GGA-PBE predicts that TiWCo₄ [F4̄3m] has a net magnetization of 0.26 μB per atom.

PET-OMat-S (machine-learned potential) gives MnCo₂Ni [Pmm2] a GH of 85.03 GPa, a Hill-averaged Young's modulus of 208.5 GPa, a Hill-averaged Poisson ratio of 0.226, an isotropic aggregate VP of 5.255 km s⁻¹, a vt (polycrystal) of 3.126 km s⁻¹ and a θD^el of 462.7 K.

PET-OMat-S (machine-learned potential) predicts that AsTe [Fm3̄m] (under biaxial strain of +0.5% in the (111) plane) has a V/N of 26.1 Å3/atom.

Experimentally, AlGaO3 (alloy, R-3c) has a band gap of 6.45 eV (film, XPS energy-loss onset). GGA-PBEsol gives AlGaO₃ [R3c] (under biaxial strain of +2% in the (112̄0) plane) a calculated bandgap energy of 3.59 eV.